Calculated properties

At the DFT-LDA level, the platinum indium phosphide Pt5InP in P4/mmm shows an atomic volume of 15 Å^3/atom.
At the r2SCAN meta-GGA level, the lithium oxide LiO in P42/mnm shows an atomic volume of 10 Å^3/atom. Experiment gives LiO (P63/mmc) a volume of 8.37 Å³/atom (diffraction).
According to PBEsol+D3, the rubidium calcium zinc fluoride Rb2CaZnF6 in Fm-3m has an atomic volume of 15 Å^3/atom.
According to BEEF-vdW, IrAuIn2 in Fm-3m has an atomic volume of 19 Å^3/atom.
At the PET-MAD-S 1.6 (machine-learned potential) level, BaSr2Pb3S6 in C2/m shows an atomic volume of 28 Å^3/atom.
At the PET-OMat-S (machine-learned potential) level, Co3GeRuSi3 in R3 shows an atomic volume of 12 Å^3/atom.
According to AM05, ordered Ga0.4Al0.2In0.4Sb in R3m has an atomic volume of 31 Å^3/atom.
At the PBEsol+SOC level, MgZrAuZn in F-43m shows an atomic volume of 18 Å^3/atom.
At the r2SCAN meta-GGA level, O4STe in Ima2 shows an atomic volume of 15 Å^3/atom.
At the r2SCAN meta-GGA level, the gallium aluminum arsenide GaAl2As3 in I-4m2 (at 1 GPa) shows an atomic volume of 23 Å^3/atom.
According to DFT (PBEsol), Ge3PbSiSn7 in P3m1 has an atomic volume of 31 Å^3/atom.
At the MACE-MPA-0 (machine-learned potential) level, YNiHgGe2 in I-4m2 (+1.5% biaxial strain in the (001) plane) shows an atomic volume of 20 Å^3/atom.